Simulation summary

compound & space group & case & functional & result & experiment \\
\hline
Pd₃Bi₂S₂ & I2₁3 & - & GGA-PBEsol & cell volume per atom 20.4 A^3/atom & - \\
Tl₄Nb₂S₁₁ & C2 & (101) slab & r²SCAN & VBM depth below vacuum 5.17 eV & - \\
CsNb₂AsSe₂ & P-6m2 & - & r2SCAN+rVV10 & formation enthalpy -1.00 eV atom⁻¹ & - \\
ScAl₃N₄ & Amm2 & Cl interstitial & r2SCAN, against HSE06's band edges & E_C − E_D 1.44 eV; deepest defect transition level, from the nearer of the VBM and CBM 1.44 eV; acceptor charge transition level referenced to the VBM 2.69 eV & - \\
CoSiTe & Pbca & - & r2SCAN+rVV10 & bulk modulus 125 GPa & - \\
BaCa(O₂)₂ & P2₁/c & - & HSE & theoretical bandgap energy 3.87 eV & - \\
Ba3Zr2S7 & C2/m & - & r2SCAN+rVV10 & cell volume per atom 26.5 A^3/atom & Ba3Zr2S7 (I4/mmm): volume = 26.55 Å³/atom (295 K, diffraction) \\
GaNb₇O₁₂ & P1 & - & r²SCAN & bulk modulus 222 GPa & - \\
Ti₃GeSi₂ & Cmcm & - & r²SCAN & magnetization M 0.00 μ_B/atom & - \\
Hf6Zr3N & Cmc21 & - & r²SCAN & crystallographic density D_x 10.84 g/cc; formation energy ΔE_cp relative to the most competing phases 21 meV/atom; cohesive energy of the solid 6.42 eV atom⁻¹; Fermi-level density of states 0.64 per eV per atom & - \\
NaBiTiO4 & P2/c & (100) surface & band alignment (HSE06, as a correction to r2SCAN+rVV10) & minimum band offset relative to CdTe (HSE06) -0.07 eV; hole barrier height Φ_h from CdTe (HSE06, most stable facet) -0.07 eV; E_CBM − E_CBM(CdTe) for the most stable facet in HSE06 2.03 eV & - \\
Cu₃Be₈Al & R3m & - & r²SCAN & magnetization M 0.00 μ_B/atom & - \\
InPa₂O₆ & P-3m1 & - & r2SCAN+rVV10 & crystallographic density D_x 8.87 g/cc; formation energy ΔE_cp relative to the most competing phases 101 meV/atom; cohesive energy of the solid 7.00 eV atom⁻¹ & - \\
NaNiP2 & C2/c & - & r²SCAN & crystallographic density D_x 3.79 g/cc; cohesive energy of the solid 3.54 eV atom⁻¹ & - \\
K₃Au₂In₅ & Ibam & (021) slab & r²SCAN & workfunction 2.66 eV & - \\
TlLu₇Ge₄O₂₀ & P1 & - & HSE & theoretical lowest direct bandgap 3.91 eV; theoretical band gap in the presence of spin-orbit coupling 3.86 eV & - \\